Calculated properties

Si5As6O25 (No. 1) by r2SCAN → volume 13 A^3/atom
In5Ru8Hf5 (No. 65), (1 0 0) slab by r2SCAN → work function 3.4 eV
TiGe2O6 (Pbcn) by r2SCAN → ρ_calc 5.62 g/cm^3, energy above the convex hull of competing phases 30 meV per atom, cohesive energy of the solid 5.57 eV/atom
SnPbRb4Ge2 (No. 82) by HSE06 → calculated band-gap energy 1.3 eV
BiTeO3I (No. 62) by r2SCAN+D4 → volume 21 A^3/atom; vs experimental value: BiTeO3I (P4/nmm): volume 19.68 Å³/atom (293 K, diffraction)
NaSc36As32Te8 (R-3m) by r2SCAN+rVV10 → heat of formation -1.5 eV/atom
B3Se2S (C2/m) by HSE06 → heat of formation -0.3 eV/atom
CoMnB8 (No. 10), dilute Cu impurity by r2SCAN → Cu solution enthalpy 1.71 eV, copper solution energy E_sol at saturation 1.71 eV, ΔV_rel(Cu) 1.9 Å^3, ΔH_sol(saturation) − ΔH_sol(elemental reference) 0.00 eV
Pr3Si2 (R-3) by PBEsol → ρ_calc 5.91 g/cm^3, energy above the convex hull of competing phases 68 meV per atom, density of states at the Fermi level 1.42 per eV per atom; vs experimental value: Pr3Si2 (P4/mbm): density 6.044 g/cm³ (X-ray)
Al3Au4 (No. 139) by r2SCAN → net magnetic moment μ 0.0 μB per atom
Ga2Pt4Cr (No. 72) by r2SCAN → volume 15 A^3/atom
wurtzite ZnS (No. 186), (10-10) slab by r2SCAN → γ_surf 0.5 J/m^2
Fe3Te4 (No. 148), (10-11) slab by r2SCAN → γ_surf 0.1 J/m^2
kesterite SnBeCu2S4, (1 2 3) slab by r2SCAN (remark: may be polar) → γ_surf 0.6 J/m^2
RuPSe (P21/c) by r2SCAN → net magnetic moment μ 0.0 μB per atom
Ta9N4 (No. 166), (10-11) slab by r2SCAN → γ_surf 2.4 J/m^2
Ga8Pt5Cs (No. 127) by r2SCAN → compression modulus 50 GPa
Zn2O2H2 (No. 31), (1 2 0) slab by r2SCAN → γ_surf 0.8 J/m^2
V2BaO6 (No. 60) by r2SCAN → net magnetic moment μ 0.0 μB per atom
Ta4HgSe (P4mm) by r2SCAN+rVV10 → ρ_calc 14.56 g/cm^3, cohesive energy of the solid 6.25 eV/atom, density of states at the Fermi level 0.646 per eV per atom
Ti2AlO5F (No. 87) by r2SCAN, with faces that a learned potential relaxed and DFT didn't → 5 nm particle formation energy from slabs optimized with a machine learning potential rather than DFT -3.270 eV/atom
VNi4Mg13O18 (No. 129), (0 0 1) slab, on: cation by r2SCAN+U → CO adsorption energy at a metal or metalloid cation site -1.26 eV, H2O adsorption energy at a metal or metalloid cation site -0.67 eV, adsorption energy difference (CO minus H2O) at a metal or metalloid cation site -0.59 eV
Co5Zr6As7 (No. 156) by r2SCAN → ρ_calc 7.08 g/cm^3, cohesive energy of the solid 5.13 eV/atom, density of states at the Fermi level 0.204 per eV per atom
Ti2Ge3As (No. 63), H at an interstitial site by r2SCAN → net spin moment change of the simulation cell after inserting one hydrogen atom 0.00 μB
Ni2Gd2O7 (No. 227) by HSE06 → calculated smallest direct gap 1.68 eV
W2TiC3 (No. 194) by PBEsol → net magnetic moment μ 0.0 μB per atom
BeSiN2 (No. 29) by r2SCAN → shear modulus 189 GPa, Young's modulus E 447 GPa
Pt4Ir2Rh2P3 (No. 109), (0 0 1) slab by r2SCAN → γ_surf 1.6 J/m^2
ErRh3Be2 (Imma), (211) surface by PBEsol → work function 4.5 eV
ordered Cs0.5K2.5B6O10Br (No. 6) by PBE0 → volume 14 A^3/atom
IrLaRb3O6 (No. 167) by r2SCAN → net magnetic moment μ 0.0 μB per atom
PbCa2O4 (No. 55) by r2SCAN → shear modulus 59 GPa, Young's modulus E 152 GPa